DFT results

r²SCAN predicts that In2ZrF6 (C2/m) has a shortest distance from In to its first shell of neighbours of 2.504 Å and a longest distance from In to its first shell of neighbours of 2.572 Å. HSE predicts that tetragonal Ta5Mo (P4/mmm, No. 123) has a lowest optical phonon at the zone centre (negative if imaginary) of 34.69 cm⁻¹. PET-MAD-S 1.6 (machine-learned potential) predicts that zincblende ZnSe has a volume of 23 Å³ per atom. When ZnSe (F-43m) is measured, the volume is 22.76 Å³/atom (diffraction). PBEsol+SOC predicts that tetragonal MnIr3 (P4/mmm, No. 123) (+2.25% isotropic strain within the (110) plane) (remark: not the ground state) has a density of states within about 0.4 eV of the Fermi level of 1.029 states/eV per atom, a largest spin moment on one atom of 2.598 μB and a largest orbital moment on one atom, in size of 0.118 μB. PET-OMat-S (machine-learned potential) predicts that orthorhombic Y2CuAg (Amm2, No. 38) has an energy of formation of -0.3 eV per atom. MACE-MPA-0 (machine-learned potential) predicts that W2RhCo (I4/mmm) has a lowest optical phonon at the zone centre (negative if imaginary) of 117.5 cm⁻¹. GGA-PBEsol gives tetragonal Sr2GeSiN4 (I-4, No. 82) a calculated smallest direct gap of 3.500 eV. MS2 predicts that W3Ti (Pm-3n) (remark: doubtful: it includes the strain energy of another functional's geometry) has an energy of formation of 0.1 eV per atom.